According to PBE0, Mg2NaAlSe4 (I-42m, tetragonal) has a calculated smallest direct gap of 4.211 eV.

At the HSEsol+SOC level, KrF2 (Fm-3m) (at 4 GPa) (remark: doubtful: a missing or small moment may come from starting with too little spin, or none) shows a calculated band gap of 0.00 eV.

According to PET-OMat-S (machine-learned potential), Li2ThBi2 (P-3m1, trigonal) has a lowest optical phonon at the zone centre (negative if imaginary) of 67.69 cm⁻¹.

At the PET-OMat-S (machine-learned potential) level, PbSn2HgSe4 (Imma, orthorhombic) (Imma ordering, 62% unlike pairs) shows an energy of formation of -0.36 eV per atom.

According to RPA@r²SCAN, ScHfRuIn (P4mm, tetragonal) has an energy of formation of -0.52 eV per atom.

According to PET-OMAD-S (machine-learned potential), V2Re7 (P-3m1, trigonal) (biaxially strained by -2.4% in the (0001) plane, cell otherwise fixed) has an energy relative to the unstrained cell of 39.95 meV/atom and a mean in-plane stress, positive in tension of -19.94 GPa.

According to PBEsol, BaCdTiSe4 (P21/m, monoclinic) (+1% (100) biaxial strain) has a hole mass (harmonic mean over directions) of 0.924 m_e, an energy relative to the unstrained cell of 0.617 meV/atom and a mean in-plane stress, positive in tension of 0.375 GPa.

At the r2SCAN level, Nb2Mo2CN3 (P3m1, trigonal) (at 6 GPa) shows a volume of 10.4 Å³ per atom.

According to SCAN, LaLuAl2O6 (R32, rhombohedral) has a volume of 10.4 Å³ per atom.

At the PET-OMat-S (machine-learned potential) level, Ba4Cu8SnBiAs6 (I-42m, tetragonal) shows a shear modulus (Hill average) of 30.15 GPa, a Young's modulus (Hill average) of 78.09 GPa, an elastic constant C11 of 107.2 GPa, an elastic constant C12 of 37.78 GPa, an elastic constant C13 of 45.61 GPa and an elastic constant C33 of 98.85 GPa.

According to PET-MAD-S 1.6 (machine-learned potential), LiBGeO4 (I-4) (-0.5% biaxial strain in the (110) plane) has a volume of 9.9 Å³ per atom. In experiments on unstrained LiBGeO4 (I-4), the volume is 9.99 Å³/atom (diffraction).

According to revM06, Mn2GeBr6 (P-31m) (P-31m order with 33% unlike pairs) has a net moment of 1.11 μB per atom.